First-principles data

DFT (PBE) gives orthorhombic VNbSe4 (space group Cmmm) (-1% biaxial strain parallel to (001)) a net magnetic moment of 0.12 μB/atom. r2SCAN+D3(BJ) predicts that rhombohedral In4Se3S (space group R3m) ((0001) plane strained biaxially by -2.4%, remaining dimensions unchanged) (remark: doubtful: it includes the strain energy of another functional's geometry) has an energy relative to the unstrained cell of 9.204 meV/atom. DFT (PBEsol) gives tetragonal BaSrZr2O6 (space group P4/mmm) ((110) plane strained biaxially by -2.4%, remaining dimensions unchanged) a hole mass (harmonic mean over directions) of 1.206 m_e. GFN1-xTB (tight binding) gives trigonal TiO2 (space group P3_121) (uniaxial [0001] strain of -1.5%) a volume of 17.0 Å³/atom. Experiment gives unstrained TiO2 (P42/mnm) a volume of 10.41 Å³/atom (diffraction). DFT (LDA) predicts that an atomically thin sheet of AgInI2 has an electron affinity of 3.69 eV. AM05 predicts that cubic Mn3GaN (space group Pm-3m) has a volume of 10.4 Å³/atom. When it is measured, the volume is 11.85 Å³/atom (diffraction). PET-OMat-S (machine-learned potential) predicts that orthorhombic Si3GeO8 (space group Pmmm) (uniaxial [100] strain of +1.5%) has an energy relative to the unstrained cell of 2.911 meV/atom and a uniaxial stress, positive in tension of 7.263 GPa. PBE+D3(BJ) gives cubic S (space group Pm-3m) a lattice constant a of 2.544 Å, a density of 3.234 g/cm³, a mean distance to the nearest neighbour of 2.544 Å and a shortest distance from S to another atom of 2.544 Å. When S (octahedral (orthorhombic), Fddd) is measured, the density is 2.07 g/cm³ (273 K). DFT (PBEsol) gives orthorhombic SrYCo4C4 (space group F222) (-2% biaxial strain parallel to (001)) a density of states within about 0.2 eV of the Fermi level of 0.698 states/eV per atom, an energy relative to the unstrained cell of 8.386 meV/atom and a mean in-plane stress, positive in tension of -5.956 GPa. DFT (PBEsol) predicts that tetragonal Ba2TiRuO6 (space group P4/mmm) (remark: doubtful: it includes the strain energy of another functional's geometry) has a formation energy of -2.55 eV/atom. WC gives 21R-SiC (+0.8% biaxial strain parallel to (10-10)) a mean electron effective mass of 0.46 m_e. Experimentally, unstrained SiC (alpha, wurtzite, P63mc) has an electron mass of 0.6 m_e (300 K). DFT (PBEsol) gives InGaPAs (space group I212121) a lattice constant a of 5.748 Å, a lattice constant b of 5.751 Å, a lattice constant c of 11.59 Å, a density of 5.036 g/cm³, a mean distance to the nearest neighbour of 2.444 Å and a shortest distance from Ga to its first shell of neighbours of 2.385 Å. DFT (LDA) gives monoclinic Ru2RhCo (space group P2/m) (shear strain of +1.12% between the [100] and [010] directions) a density of states within about 0.2 eV of the Fermi level of 1.124 states/eV per atom, a mean Fermi velocity of 4.624 10⁵ m/s, an energy relative to the unstrained cell of 1.046 meV/atom and a shear stress of 2.398 GPa. DFT (PBEsol) gives Cu2C (space group Pnnm) a formation energy of 0.89 eV/atom. DFT (r2SCAN) gives rhombohedral Cs2LiInCl6 (space group R-3m) (-0.8% biaxial strain parallel to (0001)) a volume of 27.8 Å³/atom. When unstrained Cs2LiInCl6 (R-3m) is measured, the volume is 28.02 Å³/atom (diffraction). WC predicts that HfZr2MoN4 (space group Pmm2) has a density of states within about 0.2 eV of the Fermi level of 0.383 states/eV per atom. MACE-MPA-0 (machine-learned potential) gives cubic Pd3Fe (space group Fm-3m) an energy relative to the Pm-3m structure of 87.59 meV/atom. optB88-vdW gives SrC2N2Se2 (space group C2/c) (on the lattice of SrC2N2S2) (remark: doubtful) a mean electron effective mass of 1.47 m_e. SevenNet-0+D3(BJ) (machine-learned potential) gives triclinic Bi3PO7 (space group P-1) (remark: without LO-TO splitting) a highest zone-center phonon frequency of 798 cm-1. rev-vdW-DF2 gives CdCl2-type NiCl2 (space group R-3m) a volume of 19.5 Å³/atom. Measurements on it find a volume of 20.31 Å³/atom (diffraction). PET-OMAD-S (machine-learned potential) gives tetragonal TaP (space group I4_1md) (uniaxial [100] strain of -2.4%) (remark: without LO-TO splitting) a highest zone-center phonon frequency of 398 cm-1. As measured, unstrained TaP (I41md) has a highest zone-centre phonon of 411 cm⁻¹ (single crystal, Raman at room temperature). LAK gives trigonal In2AlP3 (space group P-3m1) (P3m1 atomic arrangement with 17% mixed pairs) a density of states within about 0.4 eV of the Fermi level of 0.327 states/eV per atom. SevenNet-0 (machine-learned potential) gives monoclinic Si3CO8 (space group C2) a lowest optical phonon at the zone centre (negative if imaginary) of 50.05 cm⁻¹. GFN1-xTB (tight binding) gives monoclinic W4Se7Te (space group Cm) a lowest optical phonon at the zone centre (negative if imaginary) of 30.98 cm⁻¹.